Simulation summary

Q: What does HSE06 give for AuCu2Zn [I4/mmm] (remark: doubtful: it includes the strain energy of another functional's geometry)?
A: The E_form is -0.14 eV atom⁻¹.

Q: What does rVV10 give for a two-dimensional crystal of orthorhombic Ag1 H1 S1 [Aem2] (layer number N = 1)?
A: The E_form is -0.09 eV atom⁻¹.

Q: What does MACE-MPA-0 (machine-learned potential) give for tetragonal Co1 Hf8 Rh1 Ru2 [I4/mmm]?
A: The E_form is -0.45 eV atom⁻¹.

Task: estimate the rev-vdW-DF2 result for trigonal zirconium molybdate [P-3m1].
Answer: E_form -2.53 eV atom⁻¹

Task: estimate the PET-MAD-S 1.6 (machine-learned potential) result for orthorhombic Bi3 Ga5 In1 Sb3 [Pmm2].
Answer: E_form -0.13 eV atom⁻¹

Experiment gives CaSi2O5 (P-1) a formation enthalpy of -2483 kJ/mol, or -3.217 eV per atom (by high-temperature oxide melt calorimetry).
Task: estimate the r2SCAN+rVV10 result for triclinic CaSi2O5.
Answer: E_form -3.18 eV atom⁻¹

Q: What does PET-OMAD-S (machine-learned potential) give for rhombohedral Cu1 Rh3 [R-3m]?
A: The E_form is 0.03 eV atom⁻¹.

Q: What does optPBE-vdW give for monoclinic La1 Sb6 Y5 [C2/m] (remark: doubtful: it includes the strain energy of another functional's geometry)?
A: The E_form is -1.22 eV atom⁻¹.